PET-OMat-S (machine-learned potential) gives rock-salt zinc monosulfide an average volume per atom of 16.7 Å3/atom. Experiment gives ZnS (8-layer polytype, P63mc) a volume of 19.71 Å³/atom (diffraction).
DFT (PBEsol) predicts that elemental tin in Fm-3m, cubic (-1.2% strain applied along the [111] axis) (remark: doubtful: the k-mesh, or the interpolation on it, may be too coarse) has a unit-cell parameter a of 4.743 Å, a ρ_calc of 7.391 g/cc, a mean NN distance of 3.332 Å, a minimum distance from Sn to its nearest neighbors of 3.332 Å, a maximum first-shell Sn–neighbour separation r_max of 3.375 Å and an average lateral strain of 0.729 %. In experiments on unstrained Sn (white, tetragonal, I41/amd), the density is 7.31 g/cm³ (298 K).
PET-OMat-S (machine-learned potential) predicts that Ni9Fe2Mn in P-3m1, trigonal has a min. optical phonon freq. at Γ (imag. as negative) of 123.0 1/cm.
r2SCAN meta-GGA gives Al6MoTi in P4/mmm, tetragonal (remark: doubtful: it includes the strain energy of another functional's geometry) an E_form of -0.40 eV per atom.